According to r2SCAN meta-GGA, IrPtGe2 [P21/m, #11] has a calculated band gap of 0.00 eV.
At the r2SCAN+rVV10 level, NaPb5ScO12 [P21/m, #11] shows a magnetization M of 0.00 Bohr magnetons per atom.
According to DFT (PBEsol), YNiGa2 [Cmcm] (compare: structure) has a volume calculated with the PBEsol functional of 16.70 Å³/atom and an energy of formation ΔEf (GGA-PBEsol) of -0.704 eV/atom. Experiment gives it a volume of 17.18 Å³/atom (diffraction).
At the the study of adsorption in HSE06+D4 (starting from r2SCAN+rVV10's structures) level, the (1 1 0) facet of chalcopyrite AgGaSe2 shows an adsorption energy ΔE_O calculated with HSE06+D4 of 2.02 eV, an adsorption energy ΔE_S calculated with HSE06+D4 of 0.60 eV and an oxygen adsorption energy minus sulfur adsorption energy using HSE06 with the D4 dispersion correction of 1.42 eV.
At the r2SCAN meta-GGA level, chalcopyrite CuFeS2 shows an atomic volume of 18.0 Å³/atom. Experimentally, it has a volume of 18.22 Å³/atom (diffraction).
According to r2SCAN+rVV10, the (001) surface of BaSr2RhBO2N [P4/nmm] has a γ_surf of 0.42 J m-2.
According to the study of adsorption in HSE06 (starting from r2SCAN's structures), the (2 1 1) facet of W3Al [Pm-3n, #223] has an E_ads(H) from HSE06 of -1.07 eV.
According to r2SCAN meta-GGA, In4Nb7Mo5O24 [Cm, #8] has an atomic volume of 16.1 Å³/atom.